Calculated properties

Zr6AlAs2 (P-62m); LAK (remark: doubtful: it includes the strain energy of another functional's geometry); E_form -0.77 eV per atom
AlTaSe2S2 (P-1); SevenNet-0 (machine-learned potential) (remark: doubtful: it includes the strain energy of another functional's geometry); E_form -0.88 eV per atom
Mg2PbS3 (P-3m1); PBEsol; E_form -1.13 eV per atom
ScSb3Se4Te2 (Pm); r2SCAN+D3(BJ); E_form -0.65 eV per atom
PdPtSi2 (Pmn21); r2SCAN; E_form -0.61 eV per atom
Sc3FeIn3Ge2 (P-62m); r2SCAN (remark: doubtful: it includes the strain energy of another functional's geometry); E_form -0.44 eV per atom
Cu5PdAu6In4 (Fmmm); PBEsol; E_form -0.13 eV per atom
alumina (P21/c); MACE-MPA-0 (machine-learned potential); E_form -3.10 eV per atom; vs measured: Al2O3 (phase not stated): formation enthalpy -1675 kJ/mol
Mg2RuIn (P63/mmc); rev-vdW-DF2 (remark: doubtful: it includes the strain energy of another functional's geometry); E_form -0.04 eV per atom
delafossite CuGaO2 (R-3m); AM05; E_form -1.31 eV per atom
perovskite-type cadmium metagermanate; r2SCAN+D3(BJ)-ATM; E_form -1.60 eV per atom
YSc5C2 (C2/m); r2SCAN-L (remark: doubtful: it includes the strain energy of another functional's geometry); E_form -0.36 eV per atom
BiAs3S6 (P21/m), two-dimensional structure, 1 layer; N12 (remark: doubtful: it includes the strain energy of another functional's geometry); E_form -0.11 eV per atom
MoRh5Ga4 (P4/mmm); r2SCAN+rVV10; E_form -0.61 eV per atom
NbW4Mo (C2/m); LDA (remark: doubtful: it includes the strain energy of another functional's geometry); E_form -0.04 eV per atom
calcium metaniobate (C2/m); r2SCAN; E_form -3.17 eV per atom; vs measured: CaNb2O6 (Pbcn): formation enthalpy -2664 kJ/mol (powder, 298.15 K)